Calculated properties

DFT (r2SCAN) run on SrCO3 (R3m, no. 160) finished: theoretical density = 3.83 g/cm3, formation energy with respect to competing phases = 36 meV atom⁻¹, E_coh = 6.01 eV/atom; vs experiment: SrCO3 (Pnma): density = 3.7 g/cm³ (288 to 298 K)
DFT (r2SCAN) run on PaPtCd (P-62m, no. 189) finished: E_f = -0.63 eV/atom
hybrid DFT (HSE06) run on LiCu5Br6 (P3m1, no. 156) finished: calculated bandgap = 2.72 eV
r2SCAN+rVV10 run on Tl4BaV2O8 (Cmc21, no. 36) finished: net magnetization = 0.00 μB/atom
DFT (r2SCAN) run on Li2WO4-IV finished: V/N = 10.3 Å3/atom; vs experiment: volume = 10.36 Å³/atom (diffraction)
DFT (r2SCAN) run on NaCaFeF6 (P3, no. 143) finished: E_f = -3.21 eV/atom
DFT (r2SCAN) run on LiGeCl3 (P63, no. 173) finished: ω_max(Γ) without LO-TO splitting = 351 1/cm, phonon frequency ω of the strongest Raman-active mode with 120 < ω < 400 cm⁻¹ = 135 1/cm, Raman efficiency of the most intense line between 120 and 400 cm⁻¹ = 415.7 10⁻⁹ per cm and steradian, combined scattering efficiency of all Raman peaks from 120 to 400 cm⁻¹ (longitudinal optical phonons omitted) = 1198.7 10⁻⁹ per cm and steradian, peak area of the strongest Raman mode in the 120–400 cm⁻¹ region normalized to the area of the entire spectrum = 21 %
DD-r2SCANH with spin-orbit coupling run on CaHg2Cl6 (C2/m, no. 12) finished: difference between the lowest direct and fundamental band gaps (E_dir − Eg) in DD-r2SCANH = 0.00 eV
r2SCAN+rVV10 run on In(OH)F2 (Pnma) finished: V/N = 11.4 Å3/atom
r2SCAN+rVV10 run on Ag2HgSiTe4 (P-42m, no. 111) finished: V/N = 31.1 Å3/atom
r2SCAN+rVV10 run on TaO2I (Cmcm, no. 63) finished: minimum optical vibrational frequency = 37 1/cm, wavenumber of the highest vibrational mode at the Brillouin zone center with TO–LO splitting = 806 1/cm
DFT (r2SCAN) run on BaP2O6 (P212121, no. 19) finished: theoretical density = 3.87 g/cm3, formation energy with respect to competing phases = -21 meV atom⁻¹, E_coh = 5.61 eV/atom; vs experiment: BaP2O6 (amorphous): density = 3.66 g/cm³ (melt-quenched glass)
r2SCAN+rVV10 run on K2O2 (Cmce, no. 64) (remark: without LO-TO splitting) finished: top zone-centre optical mode = 845 1/cm; vs experiment: highest zone-centre phonon = 762 cm⁻¹ (powder, Raman)
DFT (r2SCAN) run on CsCdAuSe2 (Cmme) finished: clamped-ion dielectric permittivity ε(∞) = 5.33
DFT (r2SCAN) run on LiCa4Rh3H12 (Im-3m, no. 229) finished: r2SCAN resistivity of a square wire of width 8 nm at 300 K = 13.6 uOhm cm
r2SCAN+rVV10 run on Ba2BeSi3 (Imm2, no. 44) finished: theoretical density = 4.19 g/cm3, formation energy with respect to competing phases = 13 meV atom⁻¹, E_coh = 4.23 eV/atom, N(EF) = 0.31 per eV per atom
DFT (r2SCAN) run on Ni2CuBe (Fm-3m, no. 225) finished: theoretical density = 7.92 g/cm3, formation energy with respect to competing phases = 106 meV atom⁻¹, E_coh = 4.38 eV/atom, N(EF) = 0.23 per eV per atom
r2SCAN+rVV10 run on GaMo3Te3 (P63/m, no. 176) finished: net magnetization = 0.00 μB/atom
DFT (r2SCAN) run on BaLaNi2P2 (P63/mmc, no. 194) finished: net magnetization = 0.00 μB/atom
PBEsol, harmonic run on rutile MgF2 (P42/mnm, no. 136) finished: lowest Γ-point optical phonon frequency (PBEsol, negative if imaginary) = 84 1/cm, ω_max(Γ) (PBEsol, no NAC) = 500 1/cm, minimum phonon wavenumber over wave vectors that double the unit cell (DFT-PBEsol, negative when imaginary) = 110 1/cm, GGA-PBEsol frequency of the leading phonon instability (negative, 0 if absent) = 0 1/cm, ω_max (PBEsol phonons) = 605 1/cm, PBEsol mean phonon frequency ⟨ω⟩ = 314 1/cm; vs experiment: highest zone-centre phonon = 511.2 cm⁻¹ (rutile, single crystal, 300 K, Raman spectroscopy)
DFT (r2SCAN) run on Ti3Au2C2 (R-3m) finished: r2SCAN resistivity of a square wire of width 8 nm at 300 K = 51.0 uOhm cm
DFT (r2SCAN) run on Li2CoGe (F-43m) finished: magnitude of the spin polarization at the Fermi level = 15 %
DFT (r2SCAN) run on KBa4Zn2Al3Bi (P3m1) finished: E_f = -0.44 eV/atom
a relaxation time of 10 fs in r2SCAN with spin-orbit coupling run on SrAlSnH (P3m1, no. 156), temperature: 600, doping: 20 finished: peak thermoelectric power factor (PF) for electrons at 600 K with a constant relaxation time of 10 fs = 49.6 μW/(cm K²), peak thermoelectric power factor (PF) for holes at 600 K with a constant relaxation time of 10 fs = 12.8 μW/(cm K²)
PBEsol, quasi-harmonic to first order run on NaCl-type TbSe finished: PBEsol mean coefficient of linear thermal expansion (CLTE) between 300 and 1000 K = 12.8 ppm/K, mean linear thermal expansivity at 300 K calculated with the PBEsol functional = 12.3 ppm/K, thermodynamic Gruneisen parameter γth from PBEsol at T = 300 K = 1.88, thermal pressure coefficient αK_T at 300 K (PBEsol) = 3.27 MPa/K
DFT (r2SCAN) run on Bi2CdS4 (Fd-3m, no. 227) finished: V/N = 27.0 Å3/atom
DFT (r2SCAN) run on PaPtP (P3m1, no. 156) finished: E_f = -1.26 eV/atom
hybrid DFT (HSE06) run on LiSrB3S6 (Cc) finished: calculated lowest direct bandgap = 4.01 eV
r2SCAN+rVV10 run on LiSnTeI (Pmm2, no. 25) finished: net magnetization = 0.00 μB/atom
r2SCAN+rVV10 run on Na2Hg3PbBi4 (P4/mmm, no. 123) finished: theoretical density = 9.84 g/cm3, formation energy with respect to competing phases = 67 meV atom⁻¹, E_coh = 1.88 eV/atom, N(EF) = 0.41 per eV per atom
r2SCAN+rVV10 run on KBaBi (P-62m, no. 189) finished: E_f = -0.85 eV/atom
r2SCAN+rVV10 run on Ta4SiTe4 (P4/mcc, no. 124) finished: main component Vzz of the tantalum EFG tensor = 23.50 10²¹ V/m², EFG asymmetry parameter η at Ta = 0.70, highest tantalum-181 quadrupole resonance frequency = 366 MHz, nuclear quadrupole coupling constant of tantalum-181 = 1801.2 MHz